{"formula": "trigonal MgZn₂O₃", "sg": "P3m1", "case": "5 GPa", "xc": "DFT (PBEsol)", "theoretical band-gap energy [eV]": 1.25, "experimental value": "MgZn2O3 (alloy, P63mc): band gap 3.99 eV (film, optical transmission)"}
{"formula": "CdZn3Te4", "sg": "R3m", "case": "+3% uniaxial strain along [11-20]", "xc": "DFT (PBEsol)", "theoretical band-gap energy [eV]": 0.77}
{"formula": "BeCdSi2P4", "sg": "I-4", "case": "on the lattice of BeZnSi2P4", "xc": "DD-PBE0+SOC", "theoretical band-gap energy [eV]": 1.73}
{"formula": "tetragonal BaCaF₂Br₂", "sg": "P4mm", "case": "lattice parameters set to BaSrF₂Br₂ values", "xc": "HSE06 hybrid DFT", "theoretical band-gap energy [eV]": 5.76}